Pb₃La₄ [I4̄3d]
functional: r2SCAN meta-GGA
cell parameter a: 9.931 Å
experimental value: a = 9.819 Å (diffraction)

rock salt GaN with Mg on 4.17% of the cation sites and Nb on 2.08% of the cation sites, stress-free, one quasi-random Ga45Mg2NbN48 cell
functional: DFT-LDA
remark: not checked against measurements
a-axis lattice constant: 4.194 Å

wurtzite Al0.75Sc0.25N with Ti on 18.8% of the cation sites and compensating vacancies on 6.25% of the cation sites, stress-free, one quasi-random Al24Sc12Ti9N48 cell
functional: r2SCAN meta-GGA
remark: not checked against measurements
a-axis lattice constant: 3.325 Å
lattice constant c: 4.754 Å

GaPdLi₂ [F4̄3m]
functional: RPBE
cell parameter a: 6.176 Å

HfO₂:Sc (Pca2₁, 12.5% cation-site substitution, 3.12% of O sites vacant for charge balance), (111) layer biaxially strained by 0%, one Hf₂₈Sc₄O₆₂ quasirandom cell, no configurational averaging
functional: DFT (PBEsol)
remark: not checked against measurements
a-axis lattice constant: 5.194 Å
b lattice parameter: 5.033 Å
lattice constant c: 5.063 Å

rock salt Al0.67Sc0.33N with La on 4.17% of the cation sites, stress-free, one quasi-random Al30Sc16La2N48 cell
functional: r2SCAN meta-GGA
remark: not checked against measurements
a-axis lattice constant: 4.294 Å

wurtzite Al0.67Sc0.33N with Ga on 16.7% of the cation sites, (0001) film at -3% biaxial strain, one quasi-random Al24Sc16Ga8N48 cell
functional: r2SCAN meta-GGA
remark: not checked against measurements
a-axis lattice constant: 3.174 Å
lattice constant c: 5.227 Å

NiTaP₂ [Pnma], b is the shortest and c the longest lattice vector
functional: r2SCAN meta-GGA
cell parameter a: 5.400 Å
b lattice parameter: 3.327 Å
lattice parameter c: 12.145 Å

β-Ni₃Sb [Fm3̄m]
functional: r2SCAN meta-GGA
remark: the lattice has imaginary phonons at 295 K in one or more functionals
cell parameter a: 5.865 Å
experimental value: a = 5.96 Å (Fe3Al type (D0_3))

Co₆HfGe₆ [P6/mmm]
functional: r2SCAN meta-GGA
cell parameter a: 5.005 Å
lattice parameter c: 7.681 Å

perovskite SrTiO₃ with 1 substitutional Zn_Ti and 1 V_O in 8 formula units, lowest-energy config. found, stress = 0, SG P1, pseudocubic a ≤ b ≤ c
functional: r2SCAN+rVV10
remark: not checked against measurements; its symmetry isn't settled
a-axis lattice constant: 3.889 Å
b-axis lattice constant: 3.903 Å
lattice parameter c: 3.910 Å
cell volume divided by the number of formula units: 59.35 Å³
mean angle subtended at a shared anion by adjacent octahedral cations: 173.0 °

(Ca, Si) co-doped layered hexagonal Al₀.₆₇Sc₀.₃₃N with 4.17% Ca and 4.17% Si on the cation sites, layers held flat, σ = 0, single SQS configuration, Al₂₈Sc₁₆Si₂Ca₂N₄₈
functional: r2SCAN meta-GGA
remark: not checked against measurements
a-axis lattice constant: 3.469 Å
lattice constant c: 4.286 Å

w-AlN with 6.25% Hf and 2.08% compensating vacancies on the cation sublattice, (0001) layer biaxially strained by +1%, one Al₄₄Hf₃N₄₈ quasirandom cell, no configurational averaging
functional: r2SCAN meta-GGA
remark: not checked against measurements
a-axis lattice constant: 3.174 Å
lattice constant c: 4.969 Å

wurtzite-type GaN with beryllium substituted on 16.7% and silicon on 16.7% of the cation sites, σ = 0, single SQS configuration, Ga₃₂Be₈Si₈N₄₈
functional: HSE06 hybrid DFT
remark: not checked against measurements
a-axis lattice constant: 3.090 Å
lattice constant c: 5.012 Å

layered hexagonal (held flat) AlN with Mg on 25% of the cation sites and Zr on 25% of the cation sites, stress-free, one quasi-random Al24Mg12Zr12N48 cell
functional: r2SCAN+rVV10
remark: not checked against measurements
a-axis lattice constant: 3.489 Å
lattice constant c: 4.358 Å

layered hexagonal AlN alloyed with Y (16.7% of the cation sublattice), flat layers imposed, σ = 0, single SQS configuration, Al₄₀Y₈N₄₈
functional: r2SCAN+rVV10
remark: not checked against measurements
a-axis lattice constant: 3.398 Å
lattice constant c: 4.373 Å

wurtzite-type GaN with zinc substituted on 16.7% and zirconium on 16.7% of the cation sites, σ = 0, single SQS configuration, Ga₃₂Zn₈Zr₈N₄₈
functional: HSE06 hybrid DFT
remark: not checked against measurements
a-axis lattice constant: 3.276 Å
lattice constant c: 5.220 Å

layered hexagonal Al₀.₆₇Sc₀.₃₃N alloyed with Ga (8.33% of the cation sublattice), flat layers imposed, epitaxial constraint: wurtzite-phase (0001), biaxial strain +1%, single quasirandom configuration, Al₂₈Sc₁₆Ga₄N₄₈
functional: r2SCAN meta-GGA
remark: not checked against measurements
a-axis lattice constant: 3.301 Å
lattice constant c: 4.494 Å

Mg-doped zinc-blende ZnO (25% of cations replaced), σ = 0, single SQS configuration, Zn₃₆Mg₁₂O₄₈
functional: DFT (PBEsol)
remark: not checked against measurements
a-axis lattice constant: 4.551 Å

wurtzite-type AlN with calcium substituted on 25% and zirconium on 25% of the cation sites, σ = 0, single SQS configuration, Al₂₄Ca₁₂Zr₁₂N₄₈
functional: DFT (PBEsol)
remark: not checked against measurements
a-axis lattice constant: 3.434 Å
lattice constant c: 5.109 Å

layered hexagonal Al₀.₇₅Sc₀.₂₅N alloyed with In (4.17% of the cation sublattice), flat layers imposed, σ = 0, single SQS configuration, Al₃₄Sc₁₂In₂N₄₈
functional: r2SCAN+rVV10
remark: not checked against measurements
a-axis lattice constant: 3.411 Å
lattice constant c: 4.292 Å

(Zn, Hf)-codoped AlN in the rocksalt structure (4.17% and 4.17% of cation sites, respectively), σ = 0, single SQS configuration, Al₄₄Zn₂Hf₂N₄₈
functional: r2SCAN meta-GGA
remark: not checked against measurements
a-axis lattice constant: 4.084 Å

BaTiO₃ with the perovskite structure, (111) film at +2% biaxial strain, space group Cm, pseudocubic axes a ≤ b ≤ c
functional: DFT-LDA
remark: not checked against measurements
a-axis lattice constant: 3.986 Å
b-axis lattice constant: 3.994 Å
lattice parameter c: 3.994 Å
cell volume divided by the number of formula units: 63.56 Å³
mean angle subtended at a shared anion by adjacent octahedral cations: 171.8 °
maximum deviation of the cell angles from 90°: 1.1 °

polar orthorhombic (Pca21) ZrO₂ with Ti on 6.25% of the cation sites, (001) layer biaxially strained by -2%, one Zr₃₀Ti₂O₆₄ quasirandom cell, no configurational averaging
functional: r2SCAN meta-GGA
remark: not checked against measurements
a-axis lattice constant: 5.182 Å
b lattice parameter: 4.951 Å
lattice constant c: 5.142 Å